Simulation summary

According to PET-OMat-S (machine-learned potential), an As-on-Te substitution (site 1 of 6) in W2SeTe3 [Pm] (1 out of 12) (remark: doubtful: it includes the strain energy of another functional's geometry) has a substitution energy of 0.64 eV.
According to DFT-PBE, rock-salt TaC(001) [Fm-3m] (11.2 Å slab) has a workfunction of 3.62 eV. In experiments on it, the work function is 4.3 eV ((001) face, experiment quoted from Aizawa).
According to DFT (LDA), O substituting for N (next to 2 Hf and 4 Zr) in Hf4ZrN5 [I4/mmm] (20% O) has a N(E) within ~0.4 eV of EF of 0.319 states/eV per atom.
At the DFT-PBEsol level, Fe2GeSi(010) [Pmn2_1] (16.5 Å slab) shows a mean nearest-neighbour distance of 2.341 Å, a vertical distance between the film's topmost and bottommost nuclei of 15.91 Å and a shortest interatomic contact of 2.256 Å.
At the HSE06@PBE level, an isolated sheet of SnSSe [C2/m] (layer number N = 1) shows a conduction band minimum below the vacuum level of 5.11 eV.
At the RPBE level, a neutral vacant O site (4-fold site) in MgTiO3 [C2/m] (30-atom cell, chemical potentials of the pure elements) shows an energy of formation of 5.50 eV.
At the HSE06@PBE level, an isolated sheet of SnO2 [P6_3mc] (3-layer stack) shows a computed VBM–CBM gap of 3.73 eV. As measured, bulk SnO2 (phase not stated) has a band gap of 3.6 eV (macroscopic bulk).
According to DFT-PBEsol, Mg substituting for Zn in Ta6NiZn [Pm-3] (1 in 4) (remark: doubtful) has a N(E) within ~0.4 eV of EF of 1.056 states/eV per atom.
According to PBE+D3(BJ), an isolated sheet of TiOBr [Pmmn] (layer number N = 1) (remark: doubtful) has a cleaving energy of 0.33 J/m².
According to MACE-MPA-0 (machine-learned potential), TaNbN2 [P321] has a volume per atom of 11.3 Å^3/atom.
At the DFT-PBEsol level, PbGeSSe(100) [Pmn2_1] (8.1 Å slab) shows a conduction band minimum below the vacuum level of 3.81 eV.
At the DFT-PBEsol level, Pb5S4Se(11-20) [R-3m] (4.2 Å slab) shows a conduction band minimum below the vacuum level of 3.13 eV.
At the DFT-PBE level, FeCoNi(100) [I4mm] (6.2 Å slab) shows a N(E) within ~0.2 eV of EF of 1.017 states/eV per atom, a degree of spin polarisation around EF of -69.48 % and a maximum site-projected spin moment of 2.889 Bohr magnetons.
According to DFT-PBEsol, a neutral vacant S site (next to 1 Mo, 1 Re and 1 W) in a sheet of ReMoW2S8 (calculated in a cell of 36 atoms) has a N(E) within ~0.4 eV of EF of 0.224 states/eV per atom.
According to HSEsol, a (010) slab of YScInN3 (thickness: approx. 7 Å, indexing: ordered cell, substitution: Bi for outermost Y) has a conduction band minimum below the vacuum level of 2.91 eV.
According to RPBE, a (111) slab of Ni3Ga (approximately 8 Å thick, with Al on the outermost Ga sites) has a computed VBM–CBM gap of 0.00 eV.
According to rev-vdW-DF2, a neutral vacant Hf site in a sheet of HfTiTe4 (calculated in a cell of 36 atoms) has a workfunction of 5.18 eV.
At the SevenNet-0+D3(BJ) (machine-learned potential) level, a sheet of MgAl2H8 [P-3m1] (1 layer) shows a formation energy from the elements of -0.01 eV per atom.
According to DFT-PBE, HfSiO4(110) [F-43m] (11.6 Å slab) has a conduction band minimum below the vacuum level of 4.68 eV.
According to PET-OMat-S (machine-learned potential), MgIn2Sn [Cmmm] (remark: doubtful: the cell and its end members may not have kept one structure) has a mixing energy relative to In3Sn and Mg3Sn in the Cmmm structure of -22.15 meV/atom.
At the MACE-MPA-0 (machine-learned potential) level, the neutral H interstitial in hexagonal close-packed Al (36-atom cell, chemical potentials of the pure elements) shows an energy of formation of 0.60 eV.
At the DFT-PBEsol level, CoCuBC [Amm2] shows a lattice parameter a of 2.707 Å, a b-axis length of 3.281 Å and a unit-cell edge length c of 7.257 Å.
At the DFT-r2SCAN level, parascandolaite (KMgF3) shows a lattice parameter a of 3.970 Å, a crystallographic density Dx of 3.194 g cm⁻³, a mean nearest-neighbour distance of 2.150 Å and a mean interatomic distance between magnesium and its 6 nearest neighbouring atoms of 1.985 Å. Experiment gives KMgF3 (Pm-3m) a = 4.01 Å (E2_1 (perovskite type)) and a density of 3.2 g/cm³.
According to DFT-PBEsol, Fe3Pt4Ni5 [Pmmm] has a N(E) within ~0.4 eV of EF of 0.977 states/eV per atom, a degree of spin polarisation around EF of -52.91 % and a maximum site-projected spin moment of 2.994 Bohr magnetons.